Computed values

Cu2CdGeSeS3 (Cm), Cm order with 50% unlike pairs by hybrid DFT (HSE06) -> volume per atom 21.0 A^3/atom
aluminum nitride (F-43m, no. 216) by DFT-PBEsol (remark: doubtful) -> directionally averaged hole effective mass (harmonic mean) 0.649 m₀
rutile vanadium dioxide (P42/mnm, no. 136) by DFT (LDA) -> total magnetic moment per atom 0.29 μ_B/atom
ordered Sr0.5Ca0.5Bi3 (Cmmm, no. 65), Cmmm configuration by DFT-PBEsol -> formation energy per atom -0.47 eV per atom
ramsdellite titanium dioxide, +2% biaxial strain in (100), no Poisson relaxation by hybrid DFT (HSE06) -> theoretical smallest direct gap 4.180 eV, E_strained − E_unstrained 8.168 meV atom⁻¹, mean in-plane stress σ_∥ (positive = tensile) 5.468 GPa [observed: unstrained TiO2 (anatase, I41/amd): smallest direct gap = 3.98 eV (experiment quoted from earlier work)]
eta-AuSn4 (Ccce, no. 68) by WC (remark: doubtful: the k-mesh, or the interpolation on it, may be too coarse) -> density of electronic states g(E) within roughly 0.2 eV on either side of the Fermi level 0.444 states/eV per atom
Ti3S2SeTe3 (R3, no. 146) by HSE06+D3(BJ) (remark: doubtful: it includes the strain energy of another functional's geometry) -> formation energy per atom -1.13 eV per atom
BaLaFeSnO6 (Pc, no. 7) by hybrid DFT (HSE06) (remark: not the ground state) -> arithmetic mean of the Voigt and Reuss shear moduli 79.02 GPa, Young's modulus (Voigt–Reuss–Hill average) 204.1 GPa, maximum site-projected spin moment 4.171 μB, Voigt-Reuss-Hill Poisson ratio ν_VRH 0.291, polycrystalline P-wave velocity 6.233 km s⁻¹, S-wave velocity of the polycrystalline material 3.381 km s⁻¹
PdPt4 (C2/m) by DFT (r2SCAN) -> density of electronic states g(E) within roughly 0.2 eV on either side of the Fermi level 1.757 states/eV per atom
dhcp cobalt by DFT-PBEsol -> ρ 9.446 g/cc, mean nearest-neighbor separation 2.440 Å, lattice constant a 2.454 Å, c-axis lattice parameter 7.948 Å, average Co-site bond length (12 nearest neighbors) 2.447 Å [observed: Co (hcp, P63/mmc): density = 8.862 g/cm³]
Re-Fe-Al compound ReFe2Al (F-43m, no. 216), with the lattice vectors of MnFe2Al by DFT (r2SCAN) -> total magnetic moment per atom 1.17 μ_B/atom
IrCr2SbO8 (Cmmm, no. 65) by MACE-MPA-0 (machine-learned potential) -> arithmetic mean of the Voigt and Reuss shear moduli 84.89 GPa, Young's modulus (Voigt–Reuss–Hill average) 222.8 GPa, Voigt-Reuss-Hill Poisson ratio ν_VRH 0.312, polycrystalline P-wave velocity 6.737 km s⁻¹, S-wave velocity of the polycrystalline material 3.519 km s⁻¹, Θ_D (elastic) 526.7 K
HfMoSi (Pnma) by DFT (r2SCAN) -> volume per atom 16.4 A^3/atom
Ge4SiC (P3m1) by GFN1-xTB (tight binding) -> lowest Γ-point phonon frequency excluding acoustic modes (imaginary reported as negative) 36.00 cm-1
ZrTiSe3Te (Cm) by DFT (LDA) -> density of electronic states g(E) within roughly 0.2 eV on either side of the Fermi level 0.235 states/eV per atom
lead zinc telluride (PbZnTe2) (I-42d, no. 122) by optPBE-vdW -> volume per atom 38.2 A^3/atom
Zn2LaAuTe4 (P2/m), at 1 GPa by DFT-PBEsol (remark: doubtful: the cell's symmetry or starting geometry may have kept it from a lower structure) -> density of electronic states g(E) within roughly 0.2 eV on either side of the Fermi level 0.295 states/eV per atom
NbGeO4 (I-4, no. 82) by r²SCAN+D3(BJ)-ATM -> theoretical band-gap energy 0.00 eV
ordered GeS0.5Se0.5 (Pmn21, no. 31), biaxially strained by +1.6% in the (010) plane by rev-vdW-DF2 (remark: doubtful) -> electron effective mass m* 0.27 m₀
C12H8AuN5O3 (C2, no. 5) by r²SCAN+D3(BJ) -> lattice constant a 26.16 Å, unit-cell parameter b 7.013 Å, c-axis lattice parameter 3.568 Å, ρ 2.376 g/cc, mean nearest-neighbor separation 1.188 Å, lattice parameter β (conventional cell) 94.08 degrees
Mn-Ni-Ir compound Mn4NiIr3 (I4/mmm, no. 139) by MACE-MPA-0 (machine-learned potential) -> formation energy per atom -0.16 eV per atom
strontium iridium rhodium oxide (SrIrRhO6) (P-31m, no. 162) by DFT-PBEsol -> formation energy per atom -1.32 eV per atom
lead selenide (I4/mmm, no. 139) by DFT (LDA) -> strong-absorption edge at α = 10 × 10⁴ cm⁻¹ 1.080 eV, reflectance (589 nm) 56.56 %, n(589 nm) 5.707, k (589 nm) 2.751, n(193 nm) 1.320, k (193 nm) 1.299 [observed: PbSe (Fm-3m): refractive index = 4.65 (at 1240 nm)]
rubidium mercury ruthenium fluoride (Rb2HgRuF6) (Fm-3m, no. 225) by DFT-PBEsol -> maximum site-projected spin moment 1.550 μB
Ta-V-Co compound Ta3VCo2 (Fmm2, no. 42), uniaxial strain ∥ [001]: +1% by hybrid DFT (HSE06) -> density of electronic states g(E) within roughly 0.2 eV on either side of the Fermi level 0.568 states/eV per atom
Hf-Cr-Al compound HfCrAl6 (P4/mmm, no. 123), 120° spiral magnetic order by DFT (r2SCAN) -> density of electronic states g(E) within roughly 0.4 eV on either side of the Fermi level 0.369 states/eV per atom, maximum site-projected spin moment 2.515 μB
InSiGe2C3N (Pm, no. 6) by hybrid DFT (HSE06) -> average In-site bond length (4 nearest neighbors) 2.146 Å
HfVSn2S8 (P3m1), +1% biaxial strain in the (0001) plane, other dimensions held by MVS -> density of electronic states g(E) within roughly 0.4 eV on either side of the Fermi level 0.250 states/eV per atom, spin polarization near E_F 86.47 %, maximum site-projected spin moment 1.314 μB
Co3Zn2B2 (Cmmm), spins alternating (001) planes by hybrid DFT (HSE06) (remark: doubtful: the cell isn't fully relaxed) -> theoretical band-gap energy 0.00 eV
indium thallium aluminum antimonide (In3TlAl2Sb6) (Pmm2, no. 25) by DFT (r2SCAN) -> formation energy per atom -0.18 eV per atom
yttrium nickel germanide (Y2NiGe3) (P6/mmm, no. 191), +3% biaxial strain in (11-20), no Poisson relaxation by DFT-PBEsol -> density of electronic states g(E) within roughly 0.4 eV on either side of the Fermi level 0.408 states/eV per atom, E_strained − E_unstrained 21.75 meV atom⁻¹, mean in-plane stress σ_∥ (positive = tensile) 5.814 GPa
barium manganese gallium oxide (Ba2MnGa2O6) (R-3m, no. 166) by hybrid DFT (HSE06) -> maximum site-projected spin moment 3.083 μB